Calculated properties

hybrid DFT (HSE06) gives ZnAg2SnS4 (I222) a V/N of 24 A^3/atom. PBEsol+DMFT predicts that orthorhombic SrCuO2 (at 10 GPa) has a maximum long-time d-shell magnetic moment in the paramagnetic phase of 0.785 μ_B and a highest instantaneous on-site magnetic moment of the d electrons of 0.918 μ_B. DFT-PBEsol gives HgBe3S3Te (#156) a mass per unit volume of 5.016 g/cm^3, an average distance from each atom to its closest neighbor of 2.195 Å, a unit-cell parameter a of 3.715 Å, a c of 12.50 Å and a ⟨d_NN⟩ (Be site, 4-fold coordination) of 2.249 Å. MACE-MPA-0 (machine-learned potential) gives ψ-Au3In2 (-0.8% (10-10) biaxial strain) a V/N of 22 A^3/atom. hybrid DFT (HSE06) predicts that FeCo3Au3 (#8) (-3% strain applied along the [100] axis) has a magnetic moment of 1.3 μB per atom. PET-OMat-S (machine-learned potential) predicts that Cu2Ni2TeO6 (C2/m) has a V/N of 12 A^3/atom. DFT-PBEsol predicts that Zr2B3 (#63) (+1% strain applied along the [001] axis) has an electronic density of states near the Fermi level (within about 0.2 eV) of 0.394 states/eV per atom, a strain energy E_s of 1.639 meV atom⁻¹ and a uniaxial stress σ (positive in tension) of 4.693 GPa. DFT (r2SCAN) predicts that Zr4C3P (#166) has an electronic density of states near the Fermi level (within about 0.2 eV) of 0.151 states/eV per atom, a shear modulus (VRH average) of 146.8 GPa, an E_VRH of 354.1 GPa, an elastic tensor component C11 of 388.1 GPa, an elastic tensor component C12 of 102.6 GPa and an elastic tensor component C13 of 112.8 GPa. PET-OMat-S (machine-learned potential) gives Al2TeSe2 (#1) a K_0 of 24 GPa. DFT (r2SCAN) predicts that Ag3Cu3Pt (#63) (-0.5% (100) biaxial strain) has an electronic density of states near the Fermi level (within about 0.4 eV) of 0.280 states/eV per atom, a strain energy E_s of 0.501 meV atom⁻¹ and an average in-plane stress (tensile positive) of -0.975 GPa. hybrid DFT (HSE06) predicts that Ag2TlNbO4 (#121) (in the Na2TlNbO4 lattice) has a theoretical smallest direct gap of 3.561 eV. DFT-PBEsol gives calcium hafnate (#194) a conduction-band effective mass of 0.46 m0. B1WC gives strontium orthogermanate (#14) a theoretical band gap E_g of 5.2 eV. DFT (r2SCAN) predicts that Ca2Rh3Pt (#166) has an electronic density of states near the Fermi level (within about 0.2 eV) of 0.744 states/eV per atom. PBEsol+SOC predicts that MnPdGa2 (P4/mmm) (remark: not the ground state) has a magnetic moment of 0.5 μB per atom. r²SCAN+D3(BJ) gives C3H5N9 (#2) (at 1.5 GPa) a conduction-band effective mass of 1.96 m0. DFT (r2SCAN) gives Hf4Mo (#166) an electronic density of states near the Fermi level (within about 0.2 eV) of 0.780 states/eV per atom, a shear modulus (VRH average) of 52.51 GPa, an E_VRH of 138.4 GPa, an elastic tensor component C11 of 196.2 GPa, an elastic tensor component C12 of 85.16 GPa and an elastic tensor component C13 of 83.82 GPa. HSE03 predicts that HfMoSe3Te (#6) has a theoretical band gap E_g of 0.0 eV. PET-OMat-S (machine-learned potential) predicts that BaCuTiH6 (#216) (remark: without LO-TO splitting) has an ω_max(Γ) of 1277 cm^-1. DFT (r2SCAN) predicts that Ti3Nb4N7 (R-3m) has a V/N of 10 A^3/atom. vdW-DF3-opt2 predicts that K2LiGaF6 (Fm-3m) (at 7.5 GPa) has a V/N of 11 A^3/atom. r²SCAN+rVV10 predicts that Pd2Si3Ge (Pn-3m) has an electronic density of states near the Fermi level (within about 0.4 eV) of 0.284 states/eV per atom. In the lab, Ba2CrNbO6 (Fm-3m) shows a = 8.055 Å (powder, Rietveld refinement). DFT-PBEsol predicts that Ba2CrNbO6 (#225) (remark: not the ground state) has a unit-cell parameter a of 7.987 Å, a mass per unit volume of 6.721 g/cm^3, an average distance from each atom to its closest neighbor of 2.162 Å, a minimum first-shell coordination distance d_min of Ba of 2.824 Å and a longest Ba bond length in the first coordination shell of 2.824 Å. optB88-vdW gives ScIrCoGe (#216) an electronic density of states near the Fermi level (within about 0.2 eV) of 0.331 states/eV per atom, an average Fermi velocity of 4.394 10⁵ m/s, a spin polarisation of the electronic states near the Fermi level of 88.21 % and a highest spin magnetic moment among all atomic sites of 0.954 μ_B. SevenNet-0 (machine-learned potential) gives PbGe4S3Te2 (#107) (remark: without LO-TO splitting) an ω_max(Γ) of 242 cm^-1. DFT (r2SCAN) gives CrO (P-62m) (remark: not the ground state) a mass per unit volume of 5.151 g/cm^3, an average distance from each atom to its closest neighbor of 2.033 Å, a unit-cell parameter a of 5.140 Å, a c of 2.875 Å and a mean distance between the Cr site and its first-shell neighbors of 2.115 Å. hybrid DFT (HSE06) predicts that PbHfSiO5 (#15) has a ΔH_f of -2.8 eV atom⁻¹. In experiments on unstrained MnN (theta-MnN, tetragonally distorted NaCl type, I4/mmm), the ordered moment is 3.3 μB (for Mn, 300 K, neutron powder diffraction). HSE12 predicts that manganese mononitride (#139) ((001) in-plane biaxial strain of +2%, no out-of-plane cell relaxation) has a highest spin magnetic moment among all atomic sites of 3.666 μ_B. SevenNet-l3i5 (machine-learned potential) predicts that La5KS8 (I-4) has a ΔH_f of -2.1 eV atom⁻¹. WC predicts that MgSnCl6 (#149) has a directionally averaged hole effective mass (harmonic mean) of 0.997 m0. GLLB-SC gives B4 magnesium selenide (-2.25% uniaxial deformation along [11-20], cell otherwise fixed) a directionally averaged hole effective mass (harmonic mean) of 0.689 m0. DFT (r2SCAN) gives YbRuIn2 (#63) a V/N of 21 A^3/atom.